{"compound": "BiO7SbY2", "space_group": "Imma", "method": "MACE-MPA-0 (machine-learned potential)", "average volume per atom [Å³ per atom]": 14.2}
{"compound": "H2CdSnO4", "space_group": "Pm", "method": "PBEsol", "CBM effective mass [m₀]": 0.24}
{"compound": "ordered Ge0.75Si0.25", "space_group": "P-4m2", "system": "-1% (100) biaxial strain", "method": "PBEsol", "lowest optical-branch frequency at the BZ center (negative for an imaginary mode) [cm^-1]": 77.03}
{"compound": "ordered Sn0.25Si0.75", "space_group": "Fmm2", "system": "uniaxially strained by +3% along [001], zero transverse strain", "method": "LDA", "E_strained − E_unstrained [meV per atom]": 7.982, "uniaxial stress σ (positive in tension) [GPa]": 3.541}
{"compound": "ordered K2LiAs0.5P0.5", "space_group": "Amm2", "method": "PBE", "lattice constant a [Å]": 5.938, "lattice parameter b [Å]": 10.03, "c lattice constant [Å]": 8.009, "theoretical density [g/cc]": 1.923, "⟨d_NN⟩ [Å]": 2.898, "shortest Li–neighbor distance in the first coordination shell [Å]": 2.397}
{"compound": "N2ScY", "space_group": "P4/mmm", "method": "PBE", "average volume per atom [Å³ per atom]": 13.2}
{"compound": "GeNi6Si5", "space_group": "Pmm2", "method": "PBEsol", "formation enthalpy [eV/atom]": -0.49}
{"compound": "AlAg", "space_group": "C2/m", "system": "+1% biaxial strain in the (100) plane", "lab value": "unstrained AlAg (R-3m): volume = 17.18 Å³/atom (diffraction)", "method": "PBE+D4", "average volume per atom [Å³ per atom]": 16.4}
{"compound": "ordered GaSe0.75S0.25", "space_group": "P3m1", "method": "r2SCAN+D3(BJ)", "average volume per atom [Å³ per atom]": 23.7}
{"compound": "Cd6S3Se2Te", "space_group": "P3m1", "method": "SevenNet-l3i5 (machine-learned potential)", "incompressibility [GPa]": 46}
{"compound": "MgO6ReSr2", "space_group": "Fm-3m", "system": "P = 20 GPa", "lab value": "MgO6ReSr2 (I4/mmm) at ambient pressure: volume = 12.30 Å³/atom (diffraction)", "method": "PET-OMat-S (machine-learned potential)", "average volume per atom [Å³ per atom]": 11.3}
{"compound": "CoFe5NiPt", "space_group": "P4/mmm", "system": "under uniaxial strain of -0.8% in the [010] direction", "method": "PBEsol", "average volume per atom [Å³ per atom]": 11.7}